Calculated properties

GGA-PBEsol predicts that HfSnO4 (space group R-3m) has a heat of formation of -2.58 eV per atom.
GGA-PBEsol predicts that MnS2 (manganese disulphide) (space group Pa-3) (-0.75% uniaxial strain parallel to [111]) has a net magnetic moment μ of 0.33 μB/atom.
r2SCAN meta-GGA predicts that LuAg2GaO4 (space group P-1) (ordered variant in P-1) (remark: doubtful: it includes the strain energy of another functional's geometry) has a total energy with respect to the C2/m-ordered phase of -13.29 meV/atom.
GGA-PBEsol gives MgInAlO4 (space group R3m) (+1.5% uniaxial strain parallel to [0001]) a cell length a of 3.271 angstrom, a lattice parameter c of 25.55 angstrom, a theoretical density of 4.843 g/cc, an avg. NN distance rNN of 1.954 angstrom, a shortest O–X distance (X in the first shell) of 1.878 angstrom and a distance from O to its farthest first-shell neighbor of 2.185 angstrom.
r2SCAN meta-GGA predicts that CdSnO3 (cadmium metastannate) (space group R32) ((0001)-plane biaxial strain: +1.5%) has a mean atomic volume of 13.1 Å³/atom.
PET-MAD-S 1.6 (machine-learned potential) gives VMoSi2 (space group Pmmm) a lowest q = 0 optical phonon frequency ν_opt (minus sign if imaginary) of -111.8 1/cm.
In the lab, SrGe2 (P-3m1) shows a = 4.104, c = 5.165 Å (experimental value quoted from Evers et al.). GGA-PBEsol predicts that trigonal strontium digermanide has a cell length a of 4.110 angstrom, a lattice parameter c of 5.071 angstrom, a theoretical density of 5.214 g/cc and an avg. NN distance rNN of 2.755 angstrom.
SevenNet-0 (machine-learned potential) predicts that SnSiO4 (space group P321) has a mean atomic volume of 19.9 Å³/atom.
In the lab, AlAs (zincblende, F-43m) shows a bulk modulus of 77 GPa. MACE-MPA-0 (machine-learned potential) gives WZ aluminium arsenide a bulk modulus of 86 GPa.
PET-OMAD-S+D3(BJ) (machine-learned potential) gives PbGeAs2 (space group R3m) a heat of formation of 0.19 eV per atom.
GGA-PBE predicts that α-Zr (space group P63/mmc) (+3.38% shear strain between [0001] and [1-100]) (remark: without LO-TO splitting) has a highest Γ-point phonon frequency of 151 1/cm.
vdW-DF-cx predicts that NiGe2 (space group Cmce) (+2% biaxial strain in the (001) plane, other dimensions held) has a calculated bandgap energy of 0.00 eV.
HSE06+D3(BJ) predicts that ScCl3 (scandium trichloride) (space group R-3) ((0001)-plane biaxial strain: +3%) has a calculated min. direct gap of 5.378 eV.
GGA-PBE predicts that a sheet of Hf3S4Se2 (+1% uniaxial strain in its plane, at right angles to a shortest lattice vector) has a direction-averaged hole mass mh (harmonic mean) of 0.219 m_e, an energy relative to the unstrained structure of 0.827 meV/atom and an in-plane uniaxial stress (+ tensile, − compressive) of 0.725 N/m.
SevenNet-l3i5 (machine-learned potential) gives CaMnPb2 (space group I-4m2) (+2% (001) biaxial strain, out-of-plane dimension fixed) an energy relative to the unstrained structure of 6.280 meV/atom and an avg. in-plane stress (+ = tension) of 1.813 GPa.
SCAN gives Sr2ZrPbO6 (space group P4/mmm) (at the lattice parameters of Sr2TiPbO6) a calculated min. direct gap of 2.070 eV.
GGA-PBEsol gives Fe6PtCu (space group P4/mmm) a near-Fermi-level density of states (DOS, window half-width ≈ 0.2 eV) of 1.220 states/eV per atom, a spin polarisation in the vicinity of the Fermi level of -21.26 % and a highest spin magnetic moment among all atomic sites of 2.482 μB.
LAK predicts that PbCuO2 (space group P4/nmm) has a near-Fermi-level density of states (DOS, window half-width ≈ 0.2 eV) of 0.243 states/eV per atom.
PET-OMat-S (machine-learned potential) gives Zr2NCl (space group P-6m2) a bulk modulus of 114 GPa.
GGA-PBEsol gives Sr2H2ClBr (space group P4mm) (remark: without LO-TO splitting) a highest Γ-point phonon frequency of 937 1/cm.
GGA-PBEsol gives 2H delafossite AuAlO2 (remark: doubtful) a lattice parameter c of 12.28 angstrom.
Experiment gives H2SeO4 (P212121) a = 4.623, b = 8.181, c = 8.542 Å (diffraction, on the paper's own axes) and a density of 2.9 g/cm³ (orthorhombic). r2SCAN+D3(BJ) predicts that H2SeO4 (space group P212121) has a cell length a of 4.567 angstrom, a cell length b of 8.074 angstrom, a lattice parameter c of 8.221 angstrom, a theoretical density of 3.177 g/cc, an avg. NN distance rNN of 1.260 angstrom and a shortest O–X distance (X in the first shell) of 1.011 angstrom.
GGA-PBEsol gives MgNa2SnSe4 (space group C2/m) (on the lattice of MgAg2SnSe4) a calculated bandgap energy of 0.28 eV.
vdW-DF-cx predicts that SrCaFeBiO6 (space group F-43m) (at the lattice parameters of BaCaFeBiO6) has a net magnetic moment μ of 0.29 μB/atom.